DFT results

At the PBEsol level, In<sub>2</sub>RuLi (Fm-3m) (+1.5% biaxial strain in the (110) plane) (remark: without LO-TO splitting) shows a highest zone-center phonon of 357 cm⁻¹. At the r2SCAN level, hexagonal NbB<sub>2</sub> (remark: without LO-TO splitting) shows a highest zone-center phonon of 797 cm⁻¹. According to PET-OMAD-S (machine-learned potential), Sn2PbSi5 (Cmm2) (remark: without LO-TO splitting) has a highest zone-center phonon of 425 cm⁻¹. According to PBEsol, ordered AlAs<sub>0.5</sub>Sb<sub>0.5</sub> (R3m) (remark: without LO-TO splitting) has a highest zone-center phonon of 356 cm⁻¹. At the PET-OMat-S (machine-learned potential) level, CaTiGa4 (P6/mmm) (remark: without LO-TO splitting) shows a highest zone-center phonon of 222 cm⁻¹. At the PBEsol level, BaSO<sub>4</sub> (Cmcm) (remark: without LO-TO splitting) shows a highest zone-center phonon of 1077 cm⁻¹. In the lab, BaSO4 (Pnma) shows a highest zone-centre phonon of 1166 cm⁻¹ (295 K, Raman spectroscopy). At the AM05 level, trigonal Te (P3<sub>2</sub>21) (remark: without LO-TO splitting) shows a highest zone-center phonon of 130 cm⁻¹. In experiments on Te (P3221), the highest zone-centre phonon is 142 cm⁻¹ (Raman). At the PBEsol level, TiBaO<sub>3</sub> (Amm2) (-0.75% biaxial strain in the (010) plane) (remark: without LO-TO splitting) shows a highest zone-center phonon of 507 cm⁻¹. When unstrained TiBaO3 (Amm2) is measured, the highest zone-centre phonon is 532 cm⁻¹ (Raman scattering). At the PBE level, NbTaAg<sub>2</sub>O<sub>6</sub> (R3) (remark: without LO-TO splitting) shows a highest zone-center phonon of 865 cm⁻¹. At the PET-OMat-S (machine-learned potential) level, WTa<sub>2</sub>Si<sub>6</sub> (C222) (remark: without LO-TO splitting) shows a highest zone-center phonon of 416 cm⁻¹. According to PBE, LuRbSe<sub>2</sub> (R-3m) (-3% uniaxial strain along [0001]) (remark: without LO-TO splitting) has a highest zone-center phonon of 166 cm⁻¹. According to PBEsol, SnGeSi4 (Imm2) (-2.25% biaxial strain in the (001) plane, other dimensions held) (remark: without LO-TO splitting) has a highest zone-center phonon of 488 cm⁻¹. At the PBE+D3(BJ) level, rhombohedral InSe (+2.25% uniaxial strain along [11-20]) (remark: without LO-TO splitting) shows a highest zone-center phonon of 219 cm⁻¹. In experiments on unstrained InSe (gamma (layered), R3m), the highest zone-centre phonon is 227 cm⁻¹ (Raman). At the AM05 level, B2 SiRu (+1.6% biaxial strain in the (001) plane) (remark: without LO-TO splitting) shows a highest zone-center phonon of 229 cm⁻¹. At the PBEsol level, HgY (Pm-3m) (remark: without LO-TO splitting) shows a highest zone-center phonon of 102 cm⁻¹. According to PET-MAD-S 1.6+D3(BJ) (machine-learned potential), GaInPAs (Pmm2) (remark: without LO-TO splitting) has a highest zone-center phonon of 325 cm⁻¹.